Q: What does PET-OMat-S (machine-learned potential) give for zincblende mercury sulfide?
A: The longitudinal speed of sound in a polycrystal is 3.128 km/s, the transverse speed of sound in a polycrystal is 1.554 km/s and the elastic Debye temperature is 173.2 K.
In the lab, HgS (cinnabar, P3121) shows a longitudinal speed of sound of 2.4 km/s and a transverse speed of sound of 1.27 km/s. In the lab, HgS (phase not stated) shows a Debye temperature of 152 K (calorimetric, extrapolated to 0 K).

Q: What does MACE-MPA-0 (machine-learned potential) give for half-Heusler YNiBi?
A: The longitudinal speed of sound in a polycrystal is 4.394 km/s, the transverse speed of sound in a polycrystal is 2.446 km/s and the elastic Debye temperature is 285.5 K.

Task: estimate the SevenNet-0 (machine-learned potential) result for lead(II) sulfide (space group Fm-3m, no. 225) (lattice fixed to that of PbSe).
Answer: longitudinal speed of sound in a polycrystal 2.945 km/s, transverse speed of sound in a polycrystal 1.647 km/s and elastic Debye temperature 175.4 K
In the lab, unstrained PbS (Fm-3m) shows a transverse speed of sound of 2.049 km/s (295 K, Voigt-Reuss-Hill average of measured elastic constants) and a Debye temperature of 229 K (from elastic constants). In the lab, unstrained PbS (NaCl type, Fm-3m) shows a longitudinal speed of sound of 3460 m/s.

Task: estimate the PET-OMat-S (machine-learned potential) result for Hg4SeS3 (space group P-43m).
Answer: longitudinal speed of sound in a polycrystal 3.121 km/s, transverse speed of sound in a polycrystal 1.550 km/s and elastic Debye temperature 170.7 K

Q: What does MACE-MPA-0 (machine-learned potential) give for Fe2 Ta1 (space group Fd-3m, no. 227)?
A: The longitudinal speed of sound in a polycrystal is 4.776 km/s, the transverse speed of sound in a polycrystal is 2.239 km/s and the elastic Debye temperature is 317.4 K.

Q: What does PET-OMat-S+D3(BJ) (machine-learned potential) give for rock-salt CsF (space group Fm-3m)?
A: The longitudinal speed of sound in a polycrystal is 2.869 km/s, the transverse speed of sound in a polycrystal is 1.527 km/s and the elastic Debye temperature is 167.9 K.
In experiments on CsF (Fm-3m), the Debye temperature is 245 K (from measurements near half the Debye temperature).

Task: estimate the SevenNet-l3i5 (machine-learned potential) result for Al1 In1 O3 (space group Pm-3m, no. 221) (lattice fixed to that of YAlO3).
Answer: longitudinal speed of sound in a polycrystal 7.050 km/s, transverse speed of sound in a polycrystal 3.732 km/s and elastic Debye temperature 571.0 K

Task: estimate the SevenNet-l3i5 (machine-learned potential) result for cubic BaPbO3 (space group Pm-3m).
Answer: longitudinal speed of sound in a polycrystal 4.822 km/s, transverse speed of sound in a polycrystal 2.765 km/s and elastic Debye temperature 358.8 K
When BaPbO3 (phase not stated) is measured, the Debye temperature is 166 K (oxygen-deficient, n-type).

Task: estimate the optB88-vdW result for wurtzite BP (space group P63mc).
Answer: longitudinal speed of sound in a polycrystal 11.34 km/s, transverse speed of sound in a polycrystal 7.473 km/s and elastic Debye temperature 1069 K
In the lab, BP (F-43m) shows a Debye temperature of 985 K.

Task: estimate the GFN1-xTB (tight binding) result for fcc titanium.
Answer: longitudinal speed of sound in a polycrystal 7.415 km/s, transverse speed of sound in a polycrystal 3.808 km/s and elastic Debye temperature 481.8 K
In experiments on Ti (P63/mmc), the longitudinal speed of sound is 6070 m/s (298 K) and the transverse speed of sound is 3.11 km/s (polycrystal, 293 K). In experiments on Ti (hexagonal, P63/mmc), the Debye temperature is 426 K (approximate).

Task: estimate the PET-MAD-S 1.6 (machine-learned potential) result for In1 Li3 (space group Fm-3m, no. 225).
Answer: longitudinal speed of sound in a polycrystal 3.501 km/s, transverse speed of sound in a polycrystal 1.803 km/s and elastic Debye temperature 227.9 K

Q: What does rigid-ion Morse (force field) give for Ca1 O6 Sn2 Sr1 (space group Fm-3m, no. 225)?
A: The longitudinal speed of sound in a polycrystal is 6.973 km/s, the transverse speed of sound in a polycrystal is 4.019 km/s and the elastic Debye temperature is 562.0 K.

Task: estimate the DFT (PBEsol) result for selenium (space group P3_121, no. 152) (remark: doubtful).
Answer: longitudinal speed of sound in a polycrystal 3.183 km/s
Experimentally, it has a longitudinal speed of sound of 3350 m/s, or 3.35 km/s (293 K).

Q: What does PET-OMAD-S (machine-learned potential) give for RuRhGa2 (space group Fm-3m)?
A: The longitudinal speed of sound in a polycrystal is 5.530 km/s, the transverse speed of sound in a polycrystal is 2.963 km/s and the elastic Debye temperature is 415.8 K.

Task: estimate the DFT (PBE) result for rocksalt scandium nitride (space group Fm-3m, no. 225).
Answer: longitudinal speed of sound in a polycrystal 9.773 km/s, transverse speed of sound in a polycrystal 6.042 km/s and elastic Debye temperature 878.2 K
Experimentally, ScN (Fm-3m) has a Debye temperature of 721 K.

Q: What does DFT (r2SCAN) give for cubic perovskite cesium cadmium bromide?
A: The longitudinal speed of sound in a polycrystal is 3.204 km/s, the transverse speed of sound in a polycrystal is 1.739 km/s and the elastic Debye temperature is 178.0 K.

Q: What does DFT (PBEsol) give for rock-salt SnSe (space group Fm-3m) (on the lattice of PbSe)?
A: The longitudinal speed of sound in a polycrystal is 3.636 km/s, the transverse speed of sound in a polycrystal is 2.179 km/s and the elastic Debye temperature is 235.3 K.
In experiments on unstrained SnSe (Pnma), the transverse speed of sound is 1250 m/s (ultrasonic pulse echo) and the Debye temperature is 142 K (300 K, from elastic constants, from measured mean sound velocity, ultrasonic pulse-echo). In experiments on unstrained SnSe (α, Pnma), the longitudinal speed of sound is 2717 m/s.

Q: What does MACE-MPA-0 (machine-learned potential) give for Co1 Cu1 Mo6 (space group Pm-3, no. 200)?
A: The longitudinal speed of sound in a polycrystal is 6.286 km/s, the transverse speed of sound in a polycrystal is 3.059 km/s and the elastic Debye temperature is 415.6 K.

Task: estimate the DFT (PBEsol) result for L12 NiAu3.
Answer: longitudinal speed of sound in a polycrystal 3.591 km/s, transverse speed of sound in a polycrystal 1.341 km/s and elastic Debye temperature 182.2 K

Task: estimate the DFT (PBEsol) result for Al4 As3 Sb1 (space group Amm2, no. 38).
Answer: longitudinal speed of sound in a polycrystal 5.439 km/s, transverse speed of sound in a polycrystal 3.054 km/s and elastic Debye temperature 348.6 K

Q: What does SevenNet-l3i5 (machine-learned potential) give for LiAu3 (space group Pm-3m)?
A: The longitudinal speed of sound in a polycrystal is 2.915 km/s, the transverse speed of sound in a polycrystal is 1.163 km/s and the elastic Debye temperature is 152.8 K.

Task: estimate the PET-MAD-S 1.6 (machine-learned potential) result for rocksalt tin(II) telluride.
Answer: longitudinal speed of sound in a polycrystal 3.219 km/s, transverse speed of sound in a polycrystal 1.799 km/s and elastic Debye temperature 186.7 K
Experimentally, SnTe (Fm-3m) has a longitudinal speed of sound of 3250 m/s (ultrasonic pulse echo), a transverse speed of sound of 1750 m/s, or 1.75 km/s (ultrasonic pulse echo) and a Debye temperature of 150 K (rock salt, 300 K).

Q: What does PET-OMat-S (machine-learned potential) give for Ag1 Mg1 Tl1 Zr1 (space group F-43m, no. 216)?
A: The longitudinal speed of sound in a polycrystal is 3.471 km/s, the transverse speed of sound in a polycrystal is 1.567 km/s and the elastic Debye temperature is 190.2 K.

Task: estimate the DFT (PBEsol) result for Al3 As4 In5 P4 (space group Cm, no. 8).
Answer: longitudinal speed of sound in a polycrystal 4.957 km/s, transverse speed of sound in a polycrystal 2.716 km/s and elastic Debye temperature 309.8 K

Q: What does PET-OMAD-S (machine-learned potential) give for L12 Pd3Pt?
A: The longitudinal speed of sound in a polycrystal is 4.442 km/s, the transverse speed of sound in a polycrystal is 1.867 km/s and the elastic Debye temperature is 257.1 K.

Task: estimate the DFT (r2SCAN) result for Cu3 Ni1 (space group Pm-3m, no. 221).
Answer: longitudinal speed of sound in a polycrystal 5.242 km/s, transverse speed of sound in a polycrystal 2.483 km/s and elastic Debye temperature 372.2 K

Task: estimate the MACE-MPA-0 (machine-learned potential) result for Ag1 O3 W1 (space group Pm-3m, no. 221).
Answer: longitudinal speed of sound in a polycrystal 5.427 km/s, transverse speed of sound in a polycrystal 2.715 km/s and elastic Debye temperature 386.6 K

Task: estimate the PET-MAD-S 1.6 (machine-learned potential) result for Ca3CTe (space group Pm-3m).
Answer: longitudinal speed of sound in a polycrystal 5.593 km/s, transverse speed of sound in a polycrystal 3.470 km/s and elastic Debye temperature 390.1 K

Q: What does PET-MAD-S 1.6 (machine-learned potential) give for B1 H4 In1 S1 (space group F-43m, no. 216)?
A: The longitudinal speed of sound in a polycrystal is 3.923 km/s, the transverse speed of sound in a polycrystal is 0.697 km/s and the elastic Debye temperature is 110.5 K.

Task: estimate the DFT (PBEsol) result for Al1 Ga1 P1 Sb1 (space group Pm, no. 6).
Answer: longitudinal speed of sound in a polycrystal 5.215 km/s, transverse speed of sound in a polycrystal 2.971 km/s and elastic Debye temperature 340.0 K

Q: What does MACE-MPA-0 (machine-learned potential) give for Mg4 O8 Si1 Ti1 (space group F-43m, no. 216)?
A: The longitudinal speed of sound in a polycrystal is 9.012 km/s, the transverse speed of sound in a polycrystal is 5.108 km/s and the elastic Debye temperature is 776.7 K.

Task: estimate the MACE-MPA-0 (machine-learned potential) result for Cs2 H6 In1 Ti1 (space group Fm-3m, no. 225).
Answer: longitudinal speed of sound in a polycrystal 3.458 km/s, transverse speed of sound in a polycrystal 2.139 km/s and elastic Debye temperature 265.4 K